DFT results

Compound  Space group  Case  Functional  Remark  Result  experiment
orthorhombic YGeBi  Cmcm  -  r²SCAN+rVV10+SOC  -  density of states within about 0.2 eV of the Fermi energy 0.314 states/eV per atom  -
cubic VNi3Se4  P-43m  platinum on the nickel site (Pt_{Ni}), 1-in-12 replacement  PBEsol  -  a-axis lattice constant 5.355 Å; mean dopant–neighbour distance over the 4 closest atoms 2.468 Å; lattice volume change on a per-atom basis 1.618 %  -
TlCuF3  I4/mcm  (100) surface, 11.9 Å film  PBEsol  -  surface energy γ 0.28 J m⁻²  -
HfZrTiTe6  Cm  sheet, 1 layer  r²SCAN+D3(BJ)  -  E_f -0.84 eV per atom  -
monoclinic Ca2Mn2VO8  C2  -  HSE06  -  E_f -2.45 eV per atom  -
Ti5NbCo4  P4/mmm  -  PBEsol  -  wavenumber of the lowest-lying optical phonon at the Brillouin zone centre (negative if imaginary) 63.71 cm-1  -
triclinic MgMn2P2O8F2  P-1  -  LDA  doubtful  calculated widest gap in the density of states around E_F 0.441 eV  -
tetragonal CoPd2Ni2  I4/mmm  neutral interstitial hydrogen (H_{i}), 25-atom cell, chemical potentials of the pure elements  r2SCAN  -  formation energy E_f 0.16 eV  -
rhombohedral LiN3 (11-20) surface  R-3m  6.5 Å thick film  WC  -  IP 6.21 eV  -
Sr3Nb4O12  Im-3  Ta substituting for Nb, 1 in 8  HSE06  -  density of states within about 0.4 eV of the Fermi energy 0.151 states/eV per atom  -
ZrPt4HgAu3  Fmm2  -  MACE-MPA-0 (machine-learned potential)  -  average volume per atom 17.3 Å3/atom  -
YAu  P21/m  -  LDA  -  average volume per atom 22.2 Å3/atom  YAu (Pm-3m): volume 22.54 Å³/atom (diffraction)
orthorhombic K2PtAs2 (100) surface  Cmcm  6.3 Å thick film  r2SCAN  -  IP 1.44 eV  -
rhombohedral Pb2TiSnO6  R3  indium on the lead site (InPb) (site 2 of 2), 1-in-8 replacement  HSE06  -  calculated widest gap in the density of states around E_F 2.929 eV; calculated HOMO-LUMO gap 0.292 eV; total spin magnetic moment of the cell 1 Bohr magnetons; largest on-site spin moment 0.232 Bohr magnetons  -
monoclinic RhPd4Pt4  Cm  -  PET-OMat-S (machine-learned potential)  -  G_VRH 53.97 GPa; polycrystalline Young's modulus (Hill) 148.7 GPa; frequency of the highest optical mode at Γ in the computed cell 191.7 cm-1; energy of mixing ΔE_mix (reference states: RhPt8 and RhPd8, both in space group I4/mmm) -27.69 meV atom⁻¹; Poisson's ratio from the Hill-averaged bulk and shear moduli 0.377; longitudinal wave velocity of the polycrystalline aggregate 4.160 km s⁻¹  -
hexagonal TbB2  P6/mmm  -  OFR2  -  calculated energy gap 0.00 eV  -
chalcopyrite CuInS2  I-42d  B substituting for Cu, 1 in 8  optB88-vdW  doubtful: it includes the strain energy of another functional's geometry  ΔE_sub 2.06 eV  -
monoclinic SnSeO5  C2/c  -  MACE-MPA-0 (machine-learned potential)  -  average volume per atom 15.2 Å3/atom  -
monoclinic Ta3Nb2VAs3P3  C2  -  PBEsol  -  calculated HOMO-LUMO gap 0.000 eV  -
orthorhombic ScNi2Pt2Au  Imm2  -  HSE06  -  density of states within about 0.4 eV of the Fermi energy 0.454 states/eV per atom  -
cubic KReCl6  Fm-3m  -  PBEsol  -  average volume per atom 39.2 Å3/atom  -
monoclinic Cs3RbCu2P2  Pm  neutral antisite copper on the phosphorus sublattice (CuP) (10-fold site), 32-site supercell  r2SCAN  -  mean outward relaxation of the nearest neighbours around the defect -0.002 Å; largest host-atom relaxation distance 0.520 Å  -
rhombohedral In3Al2N2P3 (11-20) surface  R3m  5.7 Å thick film  PET-OMat-S (machine-learned potential)  -  surface energy γ 0.80 J m⁻²  -
orthorhombic Zr2BN (001) surface  Cmcm  8.0 Å thick film  HSE06  -  density of states within about 0.2 eV of the Fermi energy 0.461 states/eV per atom  -